Calculated properties

Li3LuBr6 (C2) was studied in r²SCAN, where its volume equals 26.1 Å³ per atom.
Within r²SCAN, kagome Fe3Sn2 (R-3m) is found to have a largest atomic moment of 2.62 μB, a magnetisation of 1.04 T, a size of the spin polarisation at Fermi level of 26 % and a lead of parallel spins over the best other order of 9 meV per magnetic atom. As measured, Fe3Sn2 (R-3m) has an ordered moment of 2.02 μB (rhombohedral, for Fe, 4.2 K) and a net moment of 1.18 μB/atom (roughly, at 5 K).
Ti3Sn2O10 (P1) was studied in r²SCAN, where its calculated least direct gap equals 2.26 eV.
CaTi2SnO6 (Amm2) was studied in r²SCAN, where its lattice thermal conductivity along a at 300 K by the Boltzmann equation in r2SCAN equals 6.79 W/(m K), its lattice thermal conductivity along b at 300 K by the Boltzmann equation in r2SCAN equals 5.47 W/(m K), its lattice thermal conductivity along c at 300 K by the Boltzmann equation in r2SCAN equals 3.36 W/(m K), its free path beyond which half of the heat is carried at 300 K by the Boltzmann equation in r2SCAN equals 21.3 nm, its mean lattice thermal conductivity with one isotope of each element at 300 K by the Boltzmann equation in r2SCAN equals 5.25 W/(m K) and its share of the heat-carrying phonons' scattering that is by four-phonon collisions at 300 K by the Boltzmann equation in r2SCAN equals 5.4 %.
Within a photodiode's simulation (drift-diffusion, with HSE06's gap and carriers and r2SCAN+rVV10's spectrum), YZnPO (R-3m) is found to have a bandwidth-efficiency product of 0.00 GHz.
Bi24Ta2O41 (P222) was studied in r²SCAN, where its hydrostatic piezoelectric coefficient equals 0.0 pC/N, its largest piezoelectric shear coefficient equals 61.0 pC/N and its largest coupling of a shear thickness vibration equals 3.7 %.
Within r²SCAN, Dy3GaO6 (Cmc21) is found to have a volume of 13.2 Å³ per atom. When it is measured, the volume is 13.43 Å³/atom (diffraction).
ordered Ga0.5Al0.5N (Pna21) was studied in HSE, where its calculated least direct gap equals 4.44 eV.
Within r2SCAN+rVV10, ordered Mg0.5Cd0.5SnP2 (I-4) is found to have a volume of 25.0 Å³ per atom.
Within r²SCAN, Cd2ZnSe3 (Imm2) is found to have a shear modulus of 19 GPa and a Young's modulus of 51 GPa.
LiCa4In3 (Im-3m) was studied in r²SCAN, where its formation energy equals -0.49 eV per atom.
Within r²SCAN, ordered Sr0.75Ca0.25HfO3 (Pm) is found to have a net magnetic moment of 0.00 μB per atom.
Tm4BS3 (R-3m) was studied in r²SCAN, where its shear modulus equals 61 GPa and its Young's modulus equals 151 GPa.
Ti4Cd3 (I4/mmm) was studied in r²SCAN, where its net magnetic moment equals 0.00 μB per atom.
Within DD-r2SCANH with spin-orbit coupling, CaZrTi2O7 (P-1) is found to have a calculated band gap of 5.17 eV.
Within r²SCAN, Pd5Te2 (C2/m) is found to have a mean ε2 of the transitions between bands from 800 to 2500 nm of 38.5, a mean absorption of a small sphere in water from 700 to 1350 nm of 5.8 μm² per μm³ and a mean absorption of a small sphere in water from 400 to 700 nm of 18.6 μm² per μm³.
Cs2ZnZrSe4 (Fddd) was studied in r2SCAN+rVV10, where its calculated least direct gap equals 2.89 eV.
The (110) surface of CuInTe2 (I-42d) was studied in r2SCAN+rVV10, where its surface energy equals 0.47 J/m².
Ta6AgAu (Pm-3) was studied in r²SCAN, where its density equals 16.31 g/cm³, its energy above competing phases equals 163 meV/atom, its cohesive energy equals 6.66 eV/atom and its states at Fermi level equals 1.55 per eV per atom.
Within r2SCAN, from the optical spectrum, Sc8C3N (R-3m) is found to have a plasma energy of the free electrons of 2.29 eV.
ZrRhCu (P4/nmm) was studied in r²SCAN, where its formation energy equals -0.46 eV per atom.
Within HSE, alpha-Mg2C3 is found to have a volume of 12.5 Å³ per atom.
Within r2SCAN+D4, Bi4Te2Se (P-3m1) is found to have a formation energy of -0.20 eV per atom.
Within GGA-PBEsol, zircon-type TmVO4 (100) is found to have a surface energy of 0.60 J/m².
NiV3S6 (P-1) was studied in r²SCAN, where its volume equals 16.7 Å³ per atom.
BaAl2O(BO3)2 (R32) was studied in HSE, where its net magnetic moment equals 0.00 μB per atom.
MgS (F-43m) was studied in HSEsol, of the electrons alone, at long wavelengths, where its birefringence equals 0.000 and its refractive index equals 1.950. When MgS (Fm-3m) is measured, the refractive index is 2.268 (at 589 nm, 298 K).
Within the Boltzmann equation for a metal (r2SCAN, scaled by Ziman's formula, with PBEsol's spin-orbit correction), Hf5NiSb3 (P63/mcm) is found to have a phonon-limited resistivity at 77 K by Ziman's formula in r2SCAN, with any correction for spin-orbit coupling of 9.35 μΩ cm.
Within HSE, BaAu2GeSe4 (I222) is found to have a formation energy of -0.80 eV per atom.
Within r²SCAN, TiMo2C2 (C2/c) is found to have a root-mean-square Fermi velocity of 3.83 10⁵ m/s, a plasma frequency along a of 3.55 eV, a plasma frequency along b of 3.52 eV and a plasma frequency along c of 3.79 eV.
Fe6Ti4O15 (P-1) was studied in r2SCAN+U (remark: the magnetic order is undecided), where its net magnetic moment equals 0.64 μB per atom.
Within an independent-particle absorption spectrum (r2SCAN, shifted to HSE06's gap), TiO(SO4) (Pnma) (gap: HSE06, wavelength: 589, thickness: 500) is found to have a calculated height of the onset of absorption above the band gap of 0.01 eV, a refractive index at 589 nm of 1.91 and a birefringence at 589 nm of 0.145.